Computed values

Mn2AlB2 MAB phase [Cmmm], +1% strain applied along the [100] axis
functional: r2SCAN+rVV10
volume per atom: 8.9 Å^3/atom
experiment: unstrained Mn2AlB2 (Cmmm): volume = 9.35 Å³/atom (diffraction)

tetragonal ScCoRhSi2 [I-4m2]
functional: r2SCAN-L
volume per atom: 14.5 Å^3/atom

tetragonal Cu2GaPSe4 [I-42m]
functional: r2SCAN
volume per atom: 22.5 Å^3/atom

hexagonal BaFCl [P-6m2]
functional: r2SCAN-L
volume per atom: 24.4 Å^3/atom
experiment: BaFCl (P4/nmm): volume = 23.25 Å³/atom (diffraction)

tetragonal HfAu2 [I4/mmm]
functional: SCAN+rVV10
volume per atom: 17.7 Å^3/atom

monoclinic Ta6O [C2/m], +2.4% equibiaxial strain in (001)
functional: HSE12s+SOC
volume per atom: 16.6 Å^3/atom

cubic PtNiSi [F-43m]
functional: MS-PBEl
volume per atom: 13.8 Å^3/atom

orthorhombic KCN [Pnma]
functional: r2SCAN
volume per atom: 39.4 Å^3/atom

monoclinic AgSr2LaSe4 [P2/m]
functional: LDA
volume per atom: 26.8 Å^3/atom

Ti2Rh2AsP [P-4m2]
functional: optB86b-vdW
volume per atom: 16.2 Å^3/atom

Zn3CdTe4 [P-43m]
functional: bond-order (force field)
volume per atom: 29.0 Å^3/atom

MnNbVO6 [P1]
functional: HSE06
volume per atom: 14.5 Å^3/atom